DFT results

At the r2SCAN+rVV10 level, PdAs$_{2}$F$_{8}$ [C2/m, No. 12] shows a volume of 15.1 A^3/atom.
According to r2SCAN+U, Bi3FeMo2O12 [C2/c] has a volume of 13.8 A^3/atom.
At the r²SCAN level, phenacite-type lithium tungsten oxide shows a volume of 13.5 A^3/atom. When it is measured, the volume is 13.61 Å³/atom (diffraction).
At the r2SCAN+rVV10 level, Ba$_{3}$Cd$_{2}$Sb$_{4}$ [C2/m, No. 12] shows a volume of 34.8 A^3/atom. When Ba3Cd2Sb4 (C2/m) is measured, the volume is 34.31 Å³/atom (120 K, diffraction).
At the r²SCAN level, Y$_{2}$Pd$_{5}$Si$_{2}$ [P4/mmm, No. 123] shows a volume of 17.1 A^3/atom.
According to r²SCAN, La$_{4}$Pd$_{2}$N [C2/m, No. 12] has a volume of 25.2 A^3/atom.
At the r²SCAN level, LaZn$_{4}$Ge$_{3}$ [P4/mmm, No. 123] shows a volume of 19.0 A^3/atom.
At the r2SCAN+rVV10 level, barium monoxide [P6$_{3}$/m, No. 176] shows a volume of 31.5 A^3/atom.
At the r2SCAN+rVV10 level, K$_{3}$SnAs$_{3}$ [Cm, No. 8] shows a volume of 30.9 A^3/atom.
At the r²SCAN level, ZrCoAl [P-62m, No. 189] shows a volume of 15.8 A^3/atom.
According to r²SCAN, VFe2Zn [Fm-3m] has a volume of 12.7 A^3/atom.
According to r²SCAN, Ba$_{3}$Zn$_{2}$In$_{3}$ [C2/m, No. 12] has a volume of 33.4 A^3/atom.